First-principles data

triclinic C₈H₇BrO₂Ru (P1̄), at 6 GPa; PET-MAD-S 1.6+D3(BJ) (machine-learned potential); atomic volume: 9 A^3/atom; vs experimental value: C8H7BrO2Ru (P-1) at ambient pressure: volume = 12.71 Å³/atom (298 K, diffraction)
C3H12AlN (R3m), at 3 GPa; r2SCAN+D3(BJ); atomic volume: 8 A^3/atom
Lu2NbVO8 (C2), at 3 GPa; DFT-PBEsol; atomic volume: 11 A^3/atom
monoclinic C₁₆H₁₁BrO (P2₁/c); r2SCAN+rVV10; atomic volume: 10 A^3/atom; vs experimental value: volume = 10.64 Å³/atom (153 K, diffraction)
P2S2Se (R-3m); r2SCAN+D3(BJ); atomic volume: 19 A^3/atom
orthorhombic TaMnIrNi (Pmmm); DFT-PBEsol; atomic volume: 13 A^3/atom
Ge3Si (Pmma); DFT-r2SCAN; atomic volume: 22 A^3/atom
orthorhombic NbNi (Pmma), +1.2% uniaxial strain along [001]; PET-OMat-S (machine-learned potential); atomic volume: 14 A^3/atom